DFT results

* FeNbO4 (space group C2/m): r2SCAN+rVV10 E<sub>f</sub> -2.42 eV atom⁻¹
* As2TeSe2 (space group P21/c), (010) surface: r2SCAN (remark: on (010), C next to As, H to Se) energy barrier for dissociating gaseous CH<sub>4</sub> on the surface (r²SCAN) 2.707 eV, r2SCAN CH<sub>4</sub>* dissociation barrier 2.79 eV, transition-state energy E<sub>TS</sub> for dissociative adsorption of CH<sub>4</sub> (r²SCAN) 2.71 eV, r²SCAN co-adsorption energy of adjacent CH<sub>4</sub> fragments 1.58 eV
* tetragonal CuCoZr<sub>4</sub> (space group P4/mcc, tetragonal): LDA crystal density 7.72 g cm⁻³, formation energy with respect to competing phases -8 meV/atom, D(E<sub>F</sub>) 1.09 per eV per atom
* monoclinic CuBaSiTe<sub>3</sub> (space group Pc, monoclinic): HSE06 calculated lowest direct bandgap 2.36 eV, calculated band gap with SOC 2.07 eV; vs measured: CuBaSiTe3 (monoclinic): band gap 1.65 eV
* hexagonal PdCo<sub>3</sub> (space group P6<sub>3</sub>/mmc, hexagonal), isolated Zr impurity: r2SCAN Zr solution enthalpy -0.31 eV, ΔH<sub>sol</sub>(Zr) at saturation 3.35 eV, relaxation volume of the Zr solute 10.9 Å3
* olivine-type Ca<sub>2</sub>SiSe<sub>4</sub>: an estimate of Ce³⁺'s light (r2SCAN+U ΔSCF and a learned potential's force constants, scaled to measurement) predicted energy of the 5d–4f luminescence of Ce³⁺ 2.22 eV
* trigonal InSiTe<sub>3</sub>(0001) slab (space group P-31m, trigonal): r2SCAN+rVV10 semilocal EA 4.72 eV, E<sub>vac</sub> − E<sub>VBM</sub> (semilocal DFT) 5.36 eV
* rhombohedral NiSe (space group R-3m, rhombohedral): r2SCAN+rVV10 incompressibility 69 GPa
* cubic SnAlPd(1 1 1) slab (space group F-43m, cubic): r2SCAN surface energy γ 0.99 J/m2
* orthorhombic In<sub>2</sub>PbO<sub>5</sub> (space group Cmcm, orthorhombic), neutral O monovacancy, O-rich: r2SCAN formation energy 1.72 eV
* triclinic CuBiAg<sub>2</sub>O<sub>4</sub> (space group P1, triclinic): r2SCAN E<sub>f</sub> -0.60 eV atom⁻¹
* tetragonal Cu<sub>2</sub>SrGeS<sub>4</sub>(0 0 1) slab (space group I-42m, tetragonal): r2SCAN surface energy γ 0.31 J/m2
* tetragonal UErN<sub>2</sub> (space group P4/mmm, tetragonal): r2SCAN E<sub>f</sub> -1.77 eV atom⁻¹
* Zn2SiO4 (space group I-42d), neutral O vacancy: r2SCAN vacancy-induced Δμ<sub>tot</sub> 0.00 Bohr magnetons
* orthorhombic ordered Hf<sub>0.125</sub>Zr<sub>0.875</sub>(0 1 0) slab (space group Immm, orthorhombic): the study of adsorption in BEEF-vdW (on RPBE's structures) BEEF-vdW ensemble spread in ΔE<sub>ads</sub>(CO) 0.35 eV
* hexagonal IrLa (space group P6<sub>3</sub>/mmc, hexagonal): r2SCAN calculated band gap 0.00 eV
* hexagonal Nb<sub>4</sub>CrS<sub>8</sub> (space group P6<sub>3</sub>/mmc, hexagonal): r2SCAN calculated band gap 0.00 eV
* cubic ZnCu<sub>2</sub>Zr (space group Fm-3m, cubic): r2SCAN mean atomic volume 14.6 Å3/atom; vs measured: volume 14.75 Å³/atom (diffraction)
* orthorhombic AlFeB (space group Pmma, orthorhombic): r2SCAN mean atomic volume 9.7 Å3/atom
* orthorhombic perovskite TiCaO<sub>3</sub>(1 0 0) slab: r2SCAN IP 6.40 eV
* MgCd4Se5 (space group P3m1): the study of doping limits (r2SCAN, against HSE06's band edges) n-type doping limit (E<sub>CBM</sub> − E<sub>F</sub>) -0.77 eV
* trigonal Al<sub>2</sub>Ga<sub>4</sub>O<sub>9</sub> (space group P-3c1, trigonal): G0W0 with spin-orbit coupling calculated band gap 6.43 eV
* Ta2Ni7 (space group C2/m): r2SCAN crystal density 12.08 g cm⁻³, formation energy with respect to competing phases 17 meV/atom, cohesive energy of the solid 5.67 eV atom⁻¹, D(E<sub>F</sub>) 0.61 per eV per atom
* stephanite (Ag<sub>5</sub>SbS<sub>4</sub>): r2SCANh magnetic moment 0.00 μ_B/atom